Simulation summary

With DFT-PBE, we obtain for hexagonal SnSi₂ (space group P6/mmm, hexagonal) a formation enthalpy of 0.44 eV atom⁻¹. Calculations on orthorhombic Ba₂GeO₄ (space group Pnma, orthorhombic) with DFT-PBEsol yield a formation enthalpy of -2.56 eV atom⁻¹. With MACE-MPA-0 (machine-learned potential), we obtain for hexagonal HfTaWC (space group P6̄m2, hexagonal) a formation enthalpy of -0.25 eV atom⁻¹. Calculations on rhombohedral GaSbSeTe₂ (space group R3m, rhombohedral) with r²SCAN+rVV10 (remark: doubtful: it includes the strain energy of another functional's geometry) yield a formation enthalpy of -0.23 eV atom⁻¹. With LAK, we obtain for hexagonal Cu₆GaBi (space group P6̄m2, hexagonal) (remark: doubtful: it includes the strain energy of another functional's geometry) a formation enthalpy of 0.15 eV atom⁻¹. Calculations on hexagonal CoGe (space group P6₃/mmc, hexagonal) with LAK (remark: doubtful: it includes the strain energy of another functional's geometry) yield a formation enthalpy of 0.60 eV atom⁻¹. Calculations on monoclinic ordered In₀.₅Ga₀.₂₅Al₀.₂₅As (space group Cm, monoclinic) with revPBE (remark: doubtful: it includes the strain energy of another functional's geometry) yield a formation enthalpy of -0.30 eV atom⁻¹. Calculations on orthorhombic ThTiB₄ (space group Cmmm, orthorhombic) with LAK (remark: doubtful: it includes the strain energy of another functional's geometry) yield a formation enthalpy of -0.70 eV atom⁻¹. Calculations on orthorhombic InCrF₅ (space group Cmcm, orthorhombic) with PBE+U yield a formation enthalpy of -2.78 eV atom⁻¹. With DFT-PBE, we obtain for monoclinic ordered Si₂.₅Ge₀.₅Sb₄ (space group Cc, monoclinic) a formation enthalpy of 0.28 eV atom⁻¹. Calculations on tetragonal BaTiGe (space group P4/nmm, tetragonal) with DFT (LDA) (remark: doubtful: it includes the strain energy of another functional's geometry) yield a formation enthalpy of -0.42 eV atom⁻¹. With MACE-MPA-0+D3(BJ) (machine-learned potential), we obtain for orthorhombic Ti₂SnO₆ (space group C222, orthorhombic) a formation enthalpy of -2.54 eV atom⁻¹. Calculations on GdZr2F11 (space group Ibam) with PBE+U yield a formation enthalpy of -4.21 eV atom⁻¹. Calculations on Ti3Al (space group P63/mmc) with SevenNet-l3i5 (machine-learned potential) yield a formation enthalpy of -0.33 eV atom⁻¹. In experiments on Ti3Al (P63/mmc), the formation enthalpy is -100 kJ/mol. Calculations on orthorhombic MnVC₂ (space group Amm2, orthorhombic) with PW91 (remark: doubtful: it includes the strain energy of another functional's geometry) yield a formation enthalpy of 0.22 eV atom⁻¹. Calculations on monoclinic ordered In₀.₅Al₀.₅N (space group C2/m, monoclinic) with DFT (r2SCAN) yield a formation enthalpy of -0.46 eV atom⁻¹.